{"formula": "RuNi3Si8", "sg": "C2/m", "xc": "PET-OMat-S (machine-learned potential)", "remark": "without LO-TO splitting", "top optical phonon [cm-1]": 387}
{"formula": "rock salt CrN", "xc": "PBE", "remark": "not the ground state; doubtful; without LO-TO splitting", "top optical phonon [cm-1]": 184, "measured": "CrN (Fm-3m): highest zone-centre phonon = 403 cm⁻¹ (film, 300 K, far-infrared ellipsometry)"}
{"formula": "fluorite-type PtAl2", "case": "+2% (001) biaxial strain", "xc": "MEAM (force field)", "remark": "without LO-TO splitting", "top optical phonon [cm-1]": 395}
{"formula": "Sn2FeH6", "sg": "Fm-3m", "xc": "PBE", "remark": "without LO-TO splitting", "top optical phonon [cm-1]": 1540}
{"formula": "Fe3Mn5Pt8", "sg": "Amm2", "xc": "PET-OMat-S (machine-learned potential)", "remark": "not the ground state; without LO-TO splitting", "top optical phonon [cm-1]": 261}
{"formula": "Co2NiCu3", "sg": "P-3m1", "xc": "MACE-MPA-0 (machine-learned potential)", "remark": "without LO-TO splitting", "top optical phonon [cm-1]": 248}
{"formula": "calcite-type AlBO3", "sg": "R-3c", "case": "+3% (0001) biaxial strain", "xc": "PBEsol", "remark": "without LO-TO splitting", "top optical phonon [cm-1]": 1182}
{"formula": "cubic AlAs", "case": "ε_[111] = +1.5%, uniaxial", "xc": "GFN1-xTB (tight binding)", "remark": "without LO-TO splitting", "top optical phonon [cm-1]": 335, "measured": "unstrained AlAs (zinc blende, F-43m): highest zone-centre phonon = 363 cm⁻¹ (Raman)"}
{"formula": "TiBiFe2O6", "sg": "R3", "xc": "MACE-MPA-0 (machine-learned potential)", "remark": "not the ground state; without LO-TO splitting", "top optical phonon [cm-1]": 609}
{"formula": "wurtzite AlP", "sg": "P63mc", "case": "+3.38% shear strain between [11-20] and [0001]", "xc": "PBEsol", "remark": "without LO-TO splitting", "top optical phonon [cm-1]": 433}
{"formula": "ordered AlP0.5As0.5", "sg": "R3m", "case": "ε_[11-20] = +1.5%, uniaxial", "xc": "SevenNet-l3i5+D3(BJ) (machine-learned potential)", "remark": "without LO-TO splitting", "top optical phonon [cm-1]": 419}
{"formula": "quartz (SiO2)", "sg": "P3_221", "case": "-3% (0001) biaxial strain", "xc": "PBE", "remark": "without LO-TO splitting", "top optical phonon [cm-1]": 1131, "measured": "unstrained SiO2 (P3221): highest zone-centre phonon = 1157 cm⁻¹ (1.5 K, infrared reflectivity fit)"}
{"formula": "PbZnSSe", "sg": "R3m", "xc": "SevenNet-l3i5 (machine-learned potential)", "remark": "doubtful: it relaxed to a cell whose proportions differ from the given one's by over 8%; without LO-TO splitting", "top optical phonon [cm-1]": 245}
{"formula": "CaH2O2", "case": "two-dimensional structure, ε_biax = +3% in plane", "xc": "PET-OMat-S (machine-learned potential)", "remark": "without LO-TO splitting", "top optical phonon [cm-1]": 3794}
{"formula": "rhombohedral Ni3Se2", "case": "-1.5% (0001) biaxial strain", "xc": "PBEsol", "remark": "without LO-TO splitting", "top optical phonon [cm-1]": 301}
{"formula": "Ni2PdIn3", "sg": "Cmmm", "xc": "PET-OMat-S (machine-learned potential)", "remark": "without LO-TO splitting", "top optical phonon [cm-1]": 229}
{"formula": "ordered CdS0.5Te0.5", "sg": "P3m1", "xc": "MACE-MPA-0 (machine-learned potential)", "remark": "without LO-TO splitting", "top optical phonon [cm-1]": 227}
{"formula": "cubic AgTaO3", "case": "-1% (001) biaxial strain", "xc": "CHGNet 0.3.0 (machine-learned potential)", "remark": "without LO-TO splitting", "top optical phonon [cm-1]": 532}
{"formula": "Be2RuPt", "sg": "P4/mmm", "xc": "PBE", "remark": "doubtful; without LO-TO splitting", "top optical phonon [cm-1]": 839}
{"formula": "MnCo2", "sg": "P-3m1", "case": "at a pressure of 7.5 GPa", "xc": "PW91", "remark": "without LO-TO splitting", "top optical phonon [cm-1]": 315}
{"formula": "hcp Mg", "sg": "P6_3/mmc", "case": "-2.4% (11-20) biaxial strain", "xc": "PBEsol", "remark": "without LO-TO splitting", "top optical phonon [cm-1]": 275, "measured": "unstrained Mg (hcp, P63/mmc): highest zone-centre phonon = 7.23 THz (290 K, Γ3+ mode, from force-constant fit to measured phonon data)"}
{"formula": "GeSi3", "sg": "P2/m", "case": "-2.4% biaxial strain in the (100) plane", "xc": "GFN1-xTB (tight binding)", "remark": "without LO-TO splitting", "top optical phonon [cm-1]": 464, "measured": "Si0.75Ge0.25 (diamond-type random alloy, Fd-3m): highest zone-centre phonon = 502 cm⁻¹ (film, 300 K, Raman scattering)"}
{"formula": "AgCuCl2", "sg": "P3m1", "case": "+2.4% biaxial strain in the (0001) plane", "xc": "PET-OMat-S (machine-learned potential)", "remark": "without LO-TO splitting", "top optical phonon [cm-1]": 234}
{"formula": "ZrS3", "sg": "P2_1/m", "case": "+2% equibiaxial strain in (001), other strain components zero", "xc": "rVV10", "remark": "without LO-TO splitting", "top optical phonon [cm-1]": 501, "measured": "unstrained ZrS3 (P21/m): highest zone-centre phonon = 527 cm⁻¹ (298 K, Ag mode, Raman)"}
{"formula": "cubic antiperovskite Ca3SbN", "case": "ε_[110] = +1%, uniaxial", "xc": "PBEsol", "remark": "without LO-TO splitting", "top optical phonon [cm-1]": 323}
{"formula": "Pd2ZnBi", "sg": "Fm-3m", "xc": "PBE", "remark": "without LO-TO splitting", "top optical phonon [cm-1]": 122}
{"formula": "hcp Ru", "case": "+2.25% equibiaxial strain in (0001), other strain components zero", "xc": "EAM (force field)", "remark": "without LO-TO splitting", "top optical phonon [cm-1]": 337}
{"formula": "TiNbNi3Al3", "sg": "R3m", "xc": "PET-OMat-S (machine-learned potential)", "remark": "without LO-TO splitting", "top optical phonon [cm-1]": 324}
{"formula": "h-BaTiO3", "case": "ε_[1-100] = -1%, uniaxial", "xc": "rigid-ion Morse (force field)", "remark": "without LO-TO splitting", "top optical phonon [cm-1]": 825, "measured": "unstrained BaTiO3 (tetragonal perovskite, P4mm): highest zone-centre phonon = 520 cm⁻¹ (powder, 300 K, Raman spectroscopy)"}
{"formula": "tetragonal ZrO2", "case": "ε_[100] = -0.8%, uniaxial", "xc": "PBEsol", "remark": "without LO-TO splitting", "top optical phonon [cm-1]": 643, "measured": "unstrained ZrO2 (tetragonal, P42/nmc): highest zone-centre phonon = 648 cm⁻¹ (powder, Raman spectroscopy)"}
{"formula": "WO3", "sg": "Pm-3m", "xc": "rev-vdW-DF2", "remark": "without LO-TO splitting", "top optical phonon [cm-1]": 582}
{"formula": "ordered MoSe1.5Te0.5", "sg": "Imm2", "xc": "MACE-MPA-0+D3(BJ) (machine-learned potential)", "remark": "without LO-TO splitting", "top optical phonon [cm-1]": 331}